Computed values

| compound | symmetry | system | method | remark | result | expt. |
|---|---|---|---|---|---|---|
| CoNiSi | F-43m | on the lattice of PtNiSi | DFT (LDA) | - | net magnetic moment 0.45 μB/atom | - |
| CoFe | C2/m | +4.5% uniaxial strain along [010] | EAM (force field) | - | energy relative to the unstrained cell 12.57 meV/atom; uniaxial stress, positive in tension 8.187 GPa | - |
| Y3AlO6 | R3 | - | DFT (PBEsol) | doubtful | hole mass (harmonic mean over directions) 2.154 m_e | - |
| Ge4SSe3 | Pmc21 | -3% uniaxial strain along [100] | DFT (LDA) | doubtful | hole mass (harmonic mean over directions) 0.376 m_e | - |
| AuGaTe2 | P3m1 | +2% biaxial strain in the (0001) plane, other dimensions held | optB88-vdW | - | density of states within about 0.2 eV of the Fermi level 0.327 states/eV per atom; energy relative to the unstrained cell 8.500 meV/atom; mean in-plane stress, positive in tension 1.938 GPa | - |
| BaPbZr2O6 | Cm | - | MACE-MPA-0 (machine-learned potential) | without LO-TO splitting | highest zone-center phonon frequency 701 cm-1 | - |
| hexagonal close-packed Mg | - | - | DFT (PBEsol) | - | volume 22.5 Å³/atom | volume = 23.79 Å³/atom (diffraction) |
| In3Ga4AlS8 | P3m1 | - | HSE06@PBE | - | theoretical band gap 2.03 eV | - |
| Li2MnCoAs2 | P-4m2 | +2.4% biaxial strain in the (001) plane, other dimensions held | revTPSS | doubtful | net magnetic moment 0.30 μB/atom | - |
| MoSeTe | P63mc | - | PET-OMat-S+D3(BJ) (machine-learned potential) | - | lowest optical phonon at the zone centre (negative if imaginary) 28.22 cm⁻¹ | - |
| GaBN2 | P-6m2 | - | rev-vdW-DF2 | - | theoretical smallest direct gap 1.813 eV | - |
| Sn2GeSi | P-4m2 | -1.5% biaxial strain in the (001) plane | r2SCAN+rVV10 | without LO-TO splitting | highest zone-center phonon frequency 356 cm-1 | - |
| SrCaCu2O4 | P4/mmm | -0.5% biaxial strain in the (001) plane | DFT (PBEsol) | - | density of states within about 0.2 eV of the Fermi level 0.174 states/eV per atom; energy relative to the unstrained cell 1.014 meV/atom | - |
| ScNbP2Cl2 | Pm | on the lattice of ScNbP2Br2 | PBE+D3(BJ) | - | theoretical smallest direct gap 0.964 eV | - |
| HfZrSnO6 | P3m1 | - | DFT (PBE) | - | theoretical band gap 2.46 eV | - |
| Eu2Y6Ir5C12 | C2/m | - | PBE+U | - | lattice constant a 29.02 Å; lattice constant b 3.619 Å; lattice constant c 7.411 Å; β of the conventional cell 92.30 ° | - |
| Ga5P4As | Imm2 | - | DFT (PBE) | - | mean electron effective mass 0.08 m_e | - |
| Nb2C | P-3m1 | at 3 GPa | DFT (PBEsol) | - | density of states within about 0.2 eV of the Fermi level 0.479 states/eV per atom; mean Fermi velocity 3.033 10⁵ m/s | - |
| MnCoPt3Ni3 | P-4m2 | - | DFT (r2SCAN) | - | net magnetic moment 0.18 μB/atom | - |
| wurtzite H4NF | - | -0.5% biaxial strain in the (0001) plane | DFT (PBEsol) | doubtful | hole mass (harmonic mean over directions) 5.586 m_e | - |
| GaAlNAs | Pmm2 | on the lattice of GaAlNP | TPSS | - | density of states at the Fermi level 0.144 states/eV per atom | - |
| Ti4CN3 | R-3m | - | CHGNet 0.3.0 (machine-learned potential) | - | volume 9.7 Å³/atom | - |
| AgInFe2Te4 | I-42m | - | MACE-MPA-0 (machine-learned potential) | - | volume 31.3 Å³/atom | - |
| InGa2Al3N6 | P3m1 | -0.8% biaxial strain in the (10-10) plane | DFT (r2SCAN) | without LO-TO splitting | highest zone-center phonon frequency 850 cm-1 | - |